{"formula": "ferric arsenate", "sg": "P-1", "xc": "HSE", "a-axis length [Å]": 5.421, "unit-cell parameter b [Å]": 5.511, "cell length c [Å]": 6.541}
{"formula": "TaSn2", "sg": "P3212", "case": "As substituting for Sn, 1 in 18", "xc": "GGA-PBEsol", "electronic DOS in a window of about ±0.4 eV centered on the Fermi energy [states/eV per atom]": 0.425}
{"formula": "ordered TiIn0.5Al0.5", "sg": "P4/mmm", "xc": "WC", "electronic DOS in a window of about ±0.2 eV centered on the Fermi energy [states/eV per atom]": 0.852, "average electron speed at the Fermi level [10⁵ m/s]": 3.055}
{"formula": "Co2NbMg", "case": "(110)-oriented film, ~9 Å thick, outermost Co replaced by Rh", "xc": "GGA-PBEsol", "average nearest-neighbor distance [Å]": 2.548, "out-of-plane distance between the outermost atoms [Å]": 7.277, "first-neighbor distance from a substitutional site to the film's host atoms [Å]": 2.546}
{"formula": "iron", "sg": "R-3m", "case": "(0001) facet, 7.7-Å-thick slab", "xc": "AM05", "work function Φ [eV]": 5.10, "experiment": "Fe (bcc, Im-3m): work function 4.7 eV (photoelectric)"}
{"formula": "CaPt4Ag", "sg": "F-43m", "case": "neutral H interstitial, 24-atom cell, from the pure elements", "xc": "BEEF-vdW", "remark": "doubtful: it includes the strain energy of another functional's geometry", "ΔEf [eV]": 0.71}
{"formula": "CuRbCs4Sb2", "sg": "R-3m", "xc": "PET-OMAD-S (machine-learned potential)", "formation enthalpy [eV atom⁻¹]": -0.34}
{"formula": "CoAgRb2Cl6", "sg": "P-3m1", "case": "(10-10) facet, 17.8-Å-thick slab", "xc": "GGA-PBEsol", "ionization energy [eV]": 4.77}
{"formula": "AgCuNi4", "sg": "P-1", "xc": "DFT-LDA", "magnetic moment [Bohr magnetons per atom]": 0.28}
{"formula": "LiNaSiH6", "sg": "P312", "case": "neutral missing Li atom (VLi), simulation box of 72 atoms", "xc": "r²SCAN", "total spin magnetic moment of the cell [μB]": 1, "highest spin moment of any atom [μB]": 0.064}
{"formula": "Sr2CaLaIr", "sg": "P4/mmm", "case": "neutral Sr vacancy, 30-atom cell, from the pure elements", "xc": "PET-MAD-S 1.6 (machine-learned potential)", "ΔEf [eV]": 0.99}
{"formula": "Cu4CaSbAs", "sg": "Cmmm", "xc": "PET-OMat-S (machine-learned potential)", "V/N [Å3/atom]": 17.1}
{"formula": "permingeatite (Cu3SbSe4)", "case": "Mo substitutional on Cu (MoCu) (site 1 of 2), 6.67% Mo substitution", "xc": "GGA-PBEsol", "electronic DOS in a window of about ±0.4 eV centered on the Fermi energy [states/eV per atom]": 0.401}
{"formula": "IrMnCaGe2", "sg": "I-4m2", "xc": "r²SCAN", "electronic DOS in a window of about ±0.2 eV centered on the Fermi energy [states/eV per atom]": 0.358, "degree of spin polarisation around EF [%]": 13.45, "highest spin moment of any atom [μB]": 3.333}
{"formula": "Cu3YSe3", "sg": "R-3", "xc": "r2SCAN+D3(BJ)-ATM+SOC", "computed largest energy gap near the Fermi level [eV]": 1.296, "computed HOMO-LUMO gap [eV]": 1.296, "experiment": "Cu3YSe3 (trigonal, P-3): band gap 0.88 eV (thermal gap from conductivity)"}
{"formula": "ReCoSr2O6", "sg": "P2_1/c", "case": "N substitutional on O (NO) (site 1 of 3), substituted fraction x = 1/24", "xc": "r²SCAN", "remark": "not the ground state", "total spin magnetic moment of the cell [μB]": 9, "highest spin moment of any atom [μB]": 2.595}
{"formula": "Ti2VMo5", "sg": "I4/mmm", "case": "Ta substituting for V, 1 in 4", "xc": "r²SCAN", "a-axis length [Å]": 6.277, "cell length c [Å]": 6.253, "avg. dopant–NN distance (8 neighbors) [Å]": 2.761, "change in cell volume per atom [%]": 0.997}
{"formula": "Sn₆SiO₈", "sg": "#119", "case": "Re incorporated on the Sn sublattice, 1 in 12", "xc": "HSE", "remark": "doubtful", "computed largest energy gap near the Fermi level [eV]": 0.752}
{"formula": "scheelite-type lutetium orthovanadate", "case": "(1 0 1) facet, 9.0-Å-thick slab", "xc": "GGA-PBEsol", "computed direct gap Eg,dir [eV]": 2.936, "experiment": "bulk LuVO4 (I41/amd): band gap 3.87 eV (luminescence excitation spectra)"}
{"formula": "AgPt6Hf", "sg": "P4/mmm", "case": "neutral antisite Ag on the Pt sublattice (AgPt) (next to 2 Ag, 2 Hf and 8 Pt), 32-atom cell, chemical potentials of the pure elements", "xc": "GGA-PBEsol", "ΔEf [eV]": 0.55}
{"formula": "Sc2NO", "sg": "R-3m", "xc": "r2SCAN-L", "electronic DOS in a window of about ±0.4 eV centered on the Fermi energy [states/eV per atom]": 0.272}
{"formula": "RuV11", "sg": "Immm", "case": "(0 0 1) facet, 12.5-Å-thick slab", "xc": "SOGGA", "work function Φ [eV]": 4.80}
{"formula": "AlRu2P", "sg": "Cmcm", "case": "(1 0 0) facet, 7.7-Å-thick slab", "xc": "r²SCAN", "average nearest-neighbor distance [Å]": 2.317, "slab thickness d between the centres of the outermost atoms [Å]": 6.681, "minimum distance between any two atoms [Å]": 2.201}
{"formula": "AgIrLa2", "sg": "R-3m", "xc": "SevenNet-0 (machine-learned potential)", "G_VRH [GPa]": 13.50, "isotropic Young's modulus in the Voigt–Reuss–Hill (VRH) scheme [GPa]": 37.60, "elastic stiffness constant C11 [GPa]": 72.42, "elastic stiffness constant C12 [GPa]": 50.34, "elastic stiffness constant C13 [GPa]": 50.48, "elastic stiffness constant C33 [GPa]": 78.52}